PET-OMAD-S (machine-learned potential) predicts that Ga3NP2 [P3m1, No. 156] has an atomic volume of 17 A^3/atom.

In the lab, LiZnP (F-43m) shows a volume of 16.08 Å³/atom (diffraction). rSCAN predicts that Nowotny–Juza lithium zinc phosphide has an atomic volume of 15 A^3/atom.

DFT (r2SCAN) gives HfZr2N3 [P-3m1] an atomic volume of 12 A^3/atom.

Experiment gives CaCl2 (Pnnm) a volume of 28.09 Å³/atom (diffraction). DFT-PBE predicts that orthorhombic CaCl2 [Pnnm] has an atomic volume of 29 A^3/atom.